{"compound": "tetragonal CdSe2Zn", "space_group": "P-4m2, tetragonal", "method": "GGA-PBEsol", "atomic volume [Å3/atom]": 25.2}
{"compound": "tetrataenite (FeNi)", "method": "GGA-PBEsol", "atomic volume [Å3/atom]": 10.8, "expt.": "volume 11.49 Å³/atom (diffraction)"}
{"compound": "rhombohedral C3NTi4", "space_group": "R-3m, rhombohedral", "method": "GGA-PBEsol", "atomic volume [Å3/atom]": 9.7}
{"compound": "tetragonal AlIn", "space_group": "P4/mmm, tetragonal", "method": "PET-MAD-S 1.6 (machine-learned potential)", "atomic volume [Å3/atom]": 20.8}
{"compound": "orthorhombic AlLa2PtSi2", "space_group": "Imm2, orthorhombic", "method": "GGA-PBE", "atomic volume [Å3/atom]": 22.8}
{"compound": "trigonal AlIn4N6Sc", "space_group": "P3m1, trigonal", "method": "PET-MAD-S 1.6 (machine-learned potential)", "atomic volume [Å3/atom]": 14.5}
{"compound": "CoNi4Al2Si3", "space_group": "Amm2", "method": "MACE-MPA-0 (machine-learned potential)", "atomic volume [Å3/atom]": 11.3}
{"compound": "Nb2SiN", "space_group": "P4/mmm", "method": "revPBE", "atomic volume [Å3/atom]": 14.3}
{"compound": "tetragonal NbSe8Ta", "space_group": "P422, tetragonal", "method": "PET-MAD-S 1.6 (machine-learned potential)", "atomic volume [Å3/atom]": 23.0}
{"compound": "orthorhombic Ge4HfSi4V3", "space_group": "C222, orthorhombic", "method": "GGA-PBEsol", "atomic volume [Å3/atom]": 14.2}
{"compound": "Pd2In3", "space_group": "P-3m1", "method": "GGA-PBE", "atomic volume [Å3/atom]": 20.8}
{"compound": "CrFe", "space_group": "Pm-3m", "method": "GGA-PBE", "atomic volume [Å3/atom]": 11.3}
{"compound": "rhombohedral InO3Sc", "space_group": "R3c, rhombohedral", "method": "revPBE", "atomic volume [Å3/atom]": 12.8}
{"compound": "monoclinic B4CaLi8O12Sr", "space_group": "P2/m, monoclinic", "method": "GGA-PBE", "atomic volume [Å3/atom]": 10.6}
{"compound": "orthorhombic BCr", "space_group": "Cmcm, orthorhombic", "method": "GGA-PBEsol", "atomic volume [Å3/atom]": 8.2, "expt.": "volume 8.55 Å³/atom (diffraction)"}
{"compound": "InBr", "space_group": "Cmcm", "method": "GGA-PBE", "atomic volume [Å3/atom]": 34.2, "expt.": "volume 32.67 Å³/atom (diffraction)"}
{"compound": "rhombohedral In2SSe", "space_group": "R3m, rhombohedral", "method": "PBE+D3(BJ)", "atomic volume [Å3/atom]": 27.4}
{"compound": "tetragonal CuPtZr2", "space_group": "P4/mmm, tetragonal", "method": "PET-OMAD-S (machine-learned potential)", "remark": "doubtful: it relaxed to a cell whose proportions differ from the given one's by over 8%", "atomic volume [Å3/atom]": 17.4}
{"compound": "orthorhombic Ga4SSeTe6Tl4", "space_group": "Amm2, orthorhombic", "method": "GGA-PBE", "atomic volume [Å3/atom]": 31.0}
{"compound": "rhombohedral Al3As5BGa", "space_group": "R3m, rhombohedral", "method": "GFN1-xTB (tight binding)", "atomic volume [Å3/atom]": 20.8}
{"compound": "monoclinic SSb6Se4Te4", "space_group": "Cm, monoclinic", "method": "PET-MAD-S 1.6+D3(BJ) (machine-learned potential)", "atomic volume [Å3/atom]": 29.4}
{"compound": "monoclinic O3Te", "space_group": "C2/m, monoclinic", "method": "PBE+D3(BJ)", "atomic volume [Å3/atom]": 14.1, "expt.": "O3Te (R-3c): volume 11.35 Å³/atom (diffraction)"}
{"compound": "rhombohedral Li4Nb3O12Ta", "space_group": "R3, rhombohedral", "method": "r²SCAN", "atomic volume [Å3/atom]": 10.5}
{"compound": "NaYS2", "space_group": "R-3m", "method": "DFT-LDA", "atomic volume [Å3/atom]": 21.3, "expt.": "volume 22.49 Å³/atom (302 K, diffraction)"}